Simulation summary

N5 P1 Si2 Zn1(20-1) (P21, no. 4) / DFT (r2SCAN) / surface formation energy: 1.61 J m-2
KTl2Pt2Ir3Te10 (C2/m) / DFT (r2SCAN) / V/N: 30.8 A^3/atom
Ge1 In2 N4 Zn1 (I-42m, no. 121) / r2SCAN+rVV10 / bulk modulus: 162 GPa
C1 Ti2 Tl1 (P63/mmc, no. 194), spin-orbit: if heavy / Ziman's formula (on r2SCAN's electron-phonon coupling, with PBEsol's spin-orbit correction) / temperature coefficient of the phonon-limited resistivity at 300 K (r2SCAN, with any spin-orbit correction): 0.421 % per K
CaMgAl4C4 (P2/m) / DFT (r2SCAN) / heat of formation: -0.26 eV per atom
Hf1 N2 Ti1 (R-3m, no. 166) / DFT (r2SCAN) / total magnetic moment per atom: 0.00 Bohr magnetons per atom
NdAu2Al2 (P4/nmm) / DFT (r2SCAN) (remark: 4f levels left out) / calculated VBM–CBM gap: 0.00 eV
Al4 As2 S3 (Cmc21, no. 36) / r2SCAN+rVV10 / heat of formation: -0.94 eV per atom
Ge3 Ti5 (P63/mcm, no. 193) / DFT (r2SCAN) / minimum over directions of the phonon-limited resistivity ρ at 300 K (r2SCAN, with SOC correction if any): 36.64 uOhm cm
H4 Hf1 Mg1 (R-3m, no. 166), spin-orbit: if heavy / the Boltzmann equation for a metal (on r2SCAN's electron-phonon coupling, with PBEsol's spin-orbit correction) / phonon-limited electrical resistivity at 300 K (r2SCAN, including any spin-orbit correction): 18.35 uOhm cm / minimum over directions of the phonon-limited resistivity ρ at 300 K (r2SCAN, with SOC correction if any): 12.74 uOhm cm / resistivity anisotropy ρ_max/ρ_min (r2SCAN, with any spin-orbit correction): 12.04 / electron MFP at 300 K (r²SCAN, incl. SOC correction if any): 11.2 nm / r2SCAN Drude scattering time τ of electrons at 300 K, including any SOC correction: 13.6 fs / ρ(300 K) for 8 nm × 8 nm wire (r2SCAN, SOC-corrected where applicable): 24.2 uOhm cm
Bi1 Ga1 Na1 Sb3(103) (Pnma, no. 62) / r2SCAN+rVV10 / surface formation energy: 0.55 J m-2
Hf2Ti3NbN6 (C2/m) / DFT (r2SCAN) / total magnetic moment per atom: 0.00 Bohr magnetons per atom
C7 Mg1 Si7 (P3m1, no. 156) / DFT (PBEsol) / V/N: 11.0 A^3/atom
rhombohedral alite (tricalcium silicate) / PBE0 / calculated minimum vertical gap between the valence and conduction bands: 5.58 eV / density: 3.08 g/cm3 / energy above the lowest-energy combination of other phases: 55 meV per atom [expt.: density = 3.22 g/cm³ (rhombohedral)]
Fe3Zn (Fm-3m) / DFT (r2SCAN) / V/N: 12.2 A^3/atom
B1 Ca1 Ga1 O4 (Ccc2, no. 37) / DFT (r2SCAN) / V/N: 13.4 A^3/atom [expt.: volume = 13.38 Å³/atom (diffraction)]
P5 Sc4 Zr1(105) (Immm, no. 71) / DFT (r2SCAN) / WF: 4.05 eV
As2 Mg2 Pb1 (P-3m1, no. 164), temperature: 300 / DFT (PBEsol) / maximum directional κ_lat at T = 300 K from the phonon BTE with PBEsol force constants: 1.46 W/(m K) / κl,avg (300 K, isotopically pure, BTE, PBEsol): 1.43 W/(m K) / τ_4ph⁻¹/τ_tot⁻¹ of heat-carrying modes (300 K, BTE, PBEsol): 13.0 % / phonon mean free path at 50% cumulative lattice thermal conductivity at 300 K (BTE, PBEsol): 36.9 nm / κL along a at 300 K (PBEsol, phonon BTE): 1.46 W/(m K) / κL along b at 300 K (BTE, PBEsol): 1.46 W/(m K)
bismuth pyrotitanate (Bi2Ti2O7) (Ima2, no. 46) / r2SCANh / V/N: 12.9 A^3/atom
scandium oxysulfide (Sc2O2S) (P-3m1, no. 164) / Meep, on r2SCAN with the gap of HSE06 / wire-grid polarizer extinction ratio at 193 nm: 35.0 dB / WGP transmittance at 193 nm: 19 %
RbScS2 (R-3m) / hybrid DFT (HSE06) / lattice thermal conductivity along the a axis at 300 K from the Boltzmann transport equation with HSE06: 5.19 W/(m K) / lattice contribution to the thermal conductivity along b at 300 K (Boltzmann transport, HSE06 hybrid functional): 5.19 W/(m K) / phonon thermal conductivity along c at 300 K from Boltzmann transport calculations with the HSE06 hybrid functional: 3.37 W/(m K) / phonon mean-free-path at a normalised accumulated thermal conductivity of 0.5 at 300 K (Peierls–Boltzmann equation, HSE06): 14.6 nm / Tr(κL)/3 of the isotope-pure crystal at 300 K from the phonon Boltzmann equation with HSE06: 4.61 W/(m K) / Γ_4ph/Γ_total of heat-carrying modes (300 K, BTE, HSE06): 8.7 %
yttrium oxyfluoride (YOF) (P4/nmm, no. 129), temperature: 300, grain: 20 / Boltzmann equation in PET-MAD, on a structure that the potential relaxed and DFT didn't / direction-averaged κL for 20 nm grains at 300 K from the phonon BTE with an MLIP: 4.13 W/(m K)
Bi9 In1 Sb2 (P-3m1, no. 164) / r2SCAN+rVV10, from the optical spectrum / intraband plasma frequency: 7.07 eV
Gd8 Mo5 O48 W7 (P1, no. 1) / DFT (r2SCAN) / bulk modulus: 30 GPa
Ir4Sb9As3 (R3) / r2SCAN+rVV10 / shear elastic modulus: 74 GPa / Young's modulus E: 184 GPa
Al1 Ho2 (Pnma, no. 62) / DFT (r2SCAN) / electron velocity at the Fermi level: 2.97 10⁵ m/s
Mg1 Ni1 (Fd-3m, no. 227) / DFT (r2SCAN) / V/N: 14.8 A^3/atom
Ba1 O6 (C2/c, no. 15) / hybrid DFT (HSE06) / calculated minimum vertical gap between the valence and conduction bands: 1.29 eV
CrO(OH) (Pmn21) / r2SCAN+U / largest atomic magnetic moment: 2.41 μ_B / magnetisation μ0M: 0.00 T / energy of the lowest non-ferromagnetic order relative to the ferromagnetic state: -3 meV per magnetic atom
Ge1 Te3 (P4/mmm, no. 123) / r2SCAN+rVV10 / shear elastic modulus: 17 GPa / Young's modulus E: 46 GPa
Sm11Rh4Hg9 (Cmmm) / DFT (r2SCAN) / average interband ε2 from 800 to 2500 nm: 40.7 / spectrally averaged (700–1350 nm) volume-normalised absorption of a small nanosphere in water: 6.4 μm² per μm³ / spectrally averaged (400–700 nm) volume-normalised absorption of a small nanosphere in water: 17.8 μm² per μm³
Ca1 Ge2 O5 (Pbam, no. 55) / r2SCANh / heat of formation: -2.29 eV per atom